First-principles data

1. CdSn5O6 (space group Pmm2): PBE+D3(BJ) (remark: doubtful) DOS within ~0.4 eV of E<sub>F</sub> 0.128 states/eV per atom
2. berlinite-type BPO<sub>4</sub>: GGA-PBEsol V/N 9.7 Å³ per atom [experimental value: volume = 9.48 Å³/atom (diffraction)]
3. Sn<sub>2</sub>CSe<sub>6</sub> (space group C222), at 3 GPa: GGA-PBE V/N 31.4 Å³ per atom
4. LuInGa<sub>2</sub>O<sub>6</sub> (space group R3): GGA-PBEsol ρ 7.723 g cm⁻³, mean nearest-neighbour distance 1.991 angstrom, lattice parameter a 5.247 angstrom, lattice constant c 14.21 angstrom, average of the 6 shortest interatomic distances from the Lu site 2.200 angstrom
5. C40 CrSi<sub>2</sub> (space group P6<sub>2</sub>22): PW91 calculated lowest direct bandgap 0.515 eV [experimental value: smallest direct gap = 0.67 eV (optical absorption)]
6. InGaAlAs<sub>3</sub> (space group Imm2): MACE-MPA-0 (machine-learned potential) formation energy per atom -0.34 eV atom⁻¹
7. MoSn<sub>3</sub>S<sub>8</sub> (space group R-3m): MACE-MPA-0 (machine-learned potential) stiffness matrix element C44 17.22 GPa
8. ordered Ge<sub>0.5</sub>Si<sub>0.5</sub>P (space group P3m1): rVV10 calculated band gap 0.88 eV
9. Cr<sub>2</sub>MnFe (space group P4/mmm): LAK DOS within ~0.2 eV of E<sub>F</sub> 0.924 states/eV per atom, spin polarisation of the electronic states near the Fermi level 37.57 %, maximum site-projected spin moment 2.600 μB
10. CuAu-ordered GaP<sub>0.5</sub>As<sub>0.5</sub>: r²SCAN V/N 21.7 Å³ per atom
11. Ni<sub>2</sub>In<sub>3</sub>V<sub>3</sub>O<sub>14</sub> (space group P31m): PBE+U calculated E<sub>g</sub> sampled on the k-grid (possibly larger than the full-zone gap, set to 0 when less than 0.1 eV) 0.32 eV
12. magnesite (MgCO<sub>3</sub>) (space group R-3c), +2.4% uniaxial strain along [11-20]: GGA-PBE min. optical phonon freq. at Γ (imag. as negative) 196.5 cm-1, average high-frequency dielectric constant 2.741, long-wavelength refractive index n<sub>∞</sub> averaged over polarisation directions 1.655 [experimental value: unstrained MgCO3 (magnesite, R-3c): refractive index = 1.65 (at 589 nm, mean of the principal indices)]
13. ordered InP<sub>0.5</sub>As<sub>0.5</sub> (space group P3m1): GGA-PBEsol (remark: without LO-TO splitting) top zone-centre optical mode 318 cm-1
14. ordered Cd<sub>0.5</sub>Zn<sub>0.5</sub>O (space group P3m1), +2% biaxial strain in the (0001) plane: GGA-PBE lattice parameter a 3.499 angstrom, lattice constant c 5.569 angstrom, ρ 5.901 g cm⁻³, mean nearest-neighbour distance 2.055 angstrom, smallest first-neighbour distance of zinc 1.974 angstrom, longest center-to-vertex distance in the Zn coordination polyhedron 2.089 angstrom
15. Ba<sub>2</sub>SnTiO<sub>6</sub> (space group P4/mmm), -1% biaxial strain in the (001) plane: HSE calculated lowest direct bandgap 3.462 eV
16. Ga<sub>6</sub>P<sub>5</sub>As (space group C222): GFN1-xTB (tight binding) G<sub>VRH</sub> 36.46 GPa, Hill-averaged Young's modulus 92.63 GPa
17. ZnCdTe2 (space group I-42d): bond-order (force field) relative energy vs. the P-4m2 polymorph -3.27 meV/atom
18. HfPd<sub>5</sub> (space group F-43m): GGA-PBEsol V/N 15.7 Å³ per atom
19. SnAl2HfO6 (space group P4/mmm): r2SCAN+rVV10 bulk elastic modulus 219 GPa
20. Ca<sub>4</sub>Cr<sub>6</sub>ReO<sub>16</sub> (space group C2): PBE+U magnetic moment 0.04 μB/atom
21. ordered W<sub>0.375</sub>Mo<sub>0.625</sub>N (space group P-3m1), at 6 GPa: r²SCAN lattice parameter a 2.835 angstrom, lattice constant c 22.86 angstrom, ρ 11.94 g cm⁻³, mean nearest-neighbour distance 2.148 angstrom, smallest first-neighbour distance of molybdenum 2.136 angstrom, longest center-to-vertex distance in the Mo coordination polyhedron 2.239 angstrom
22. Sr<sub>2</sub>SnTiO<sub>6</sub> (space group Pmm2): rSCAN (remark: doubtful) m<sub>h</sub>* (harmonic average over directions) 1.144 m_e
23. rhombohedral InGaAl2O6 (space group No. 146), (0001)-plane biaxial strain: +1.5%: mBJ calculated lowest direct bandgap 4.986 eV
24. HfZrTi<sub>2</sub>O<sub>8</sub> (space group C222): GGA-PBEsol V/N 12.7 Å³ per atom